| Crystal | Symmetry | System | Functional | Remark | Result | experimental value |
|---|---|---|---|---|---|---|
| GeSiTa | P3$_2$12, no. 153 | - | PBEsol | - | E$_f$ -0.43 eV atom⁻¹ | - |
| AlMo$_6$Si | Pm-3, no. 200 | V$_\text{Al}^{0}$, 32 atoms per supercell, pure elements as reference | PBE | - | energy of formation 3.41 eV | - |
| CuIn$_4$ (110) | Ccce, no. 68 | 5.4 Å thick layer | LDA | doubtful: it includes the strain energy of another functional's geometry | surface formation energy 0.62 J m⁻² | - |
| BaSiN2 | Cmce | (001) surface, 7.7 Å film | HSE06@PBE | - | E$_{vac}$ − E$_{CBM}$ 1.11 eV | - |
| CdO$_5$Zn$_4$ | Cm, no. 8 | V$_\text{Zn}^{0}$ (site 2 of 4), calculated in a cell of 30 atoms | PBEsol | doubtful: the moment doesn't fit the electron count, so bands are partly filled on this k-mesh | total spin magnetic moment of the cell 1.752 Bohr magnetons; highest spin moment of any atom 0.283 Bohr magnetons | - |
| epsilon-FeSi | - | - | PBEsol | - | cell length a 4.403 Å; density 6.532 g cm⁻³; average nearest-neighbour interatomic distance 2.257 Å; shortest interatomic distance 2.257 Å | a = 4.48 Å (fersilicite), density = 6.1 g/cm³ (cubic, 298 K) |
| face-centered cubic Ag (111) | - | 7.2 Å thick layer | PBE | - | work function Φ 4.59 eV | work function = 4.62 eV (fcc, (111) face, 295 K, UPS secondary electron cut-off) |
| AgAl$_4$Ni$_3$ | Cmmm, no. 65 | - | MACE-MPA-0 (machine-learned potential) | - | V/N 13.0 Å3/atom | - |
| zincblende CdSe (110) | F-43m, no. 216 | 17.2 Å thick layer | BLYP+D3(BJ) | - | E$_{vac}$ − E$_{CBM}$ 4.35 eV | CdSe (P63mc): electron affinity = 4.95 eV (approximate value) |
| Si2CO2 | - | Ga substituting for Si in a sheet, 1 in 8 | PBEsol | - | substitution energy 3.09 eV | - |
| Ga$_9$In$_3$S$_9$SeTe$_2$ | P31m, no. 157 | - | PBE+D3(BJ) | - | cell length a 6.509 Å; lattice parameter c 16.01 Å | - |
| α-INZr | - | atomically thin sheet, 2 monolayers | r²SCAN+rVV10 | - | directional harmonic mean hole mass ⟨1/m$_h$*⟩⁻¹ 0.315 m0 | - |
| AgCu$_2$Sn (100) | P2$_1$/m, no. 11 | 10.0 Å thick layer | PBEsol | doubtful: it includes the strain energy of another functional's geometry | surface formation energy 0.91 J m⁻² | - |
| diamond-cubic Ge | Fd-3m | (111) surface, 13.1 Å film, hydrogen-capped | LDA | - | excess energy per unit surface area vs. the bulk and free H$_2$ molecules 0.170 J m⁻² | - |
| LiNa$_2$Ni$_3$O$_6$ (001) | P-1, no. 2 | 18.6 Å thick layer | r2SCAN | - | work function Φ 3.55 eV | - |
| alpha-CuO$_6$V$_2$ (100) | - | 6.7 Å thick layer | LDA | - | work function Φ 6.49 eV | - |